beta-gallium(II) sulfide, two-dimensional structure, 4-layer slab
functional: revPBE+D3(BJ)
computed minimum direct energy gap: 2.094 eV
experiment: bulk GaS (hexagonal layered, P63/mmc): smallest direct gap 3.1 eV

Al3PSb2 [Imm2, #44]
functional: GGA-PBEsol
computed minimum direct energy gap: 0.771 eV

CsCNO [Pnma, #62], (100)-oriented surface, 11.7-Å-thick slab
functional: HSE06@PBE
computed minimum direct energy gap: 5.662 eV

ordered Sn0.5Ge0.5Se [Pmc21, #26]
functional: HSE06@PBE
computed minimum direct energy gap: 1.200 eV

rutile tin dioxide, (001)-oriented surface, 6.5-Å-thick slab
functional: HSEsol
computed minimum direct energy gap: 2.225 eV
experiment: bulk SnO2 (rutile, P42/mnm): band gap 3.5 eV

3R-gallium selenide, two-dimensional structure, 1-layer slab
functional: rVV10
computed minimum direct energy gap: 1.752 eV
experiment: GaSe (R3m): band gap 3.5 eV (film, doped, 1 layer, 77 K, Scanning tunnelling spectroscopy)

WSeS [C2/m], sheet, 1 layer
functional: DFT-LDA
computed minimum direct energy gap: 1.702 eV
experiment: WSeS (alloy, P63/mmc): optical gap 1.77 eV (1 layer, micro-photoluminescence peak)

InGaSSe [R3m, #160], two-dimensional structure, 2-layer slab
functional: revPBE
computed minimum direct energy gap: 1.302 eV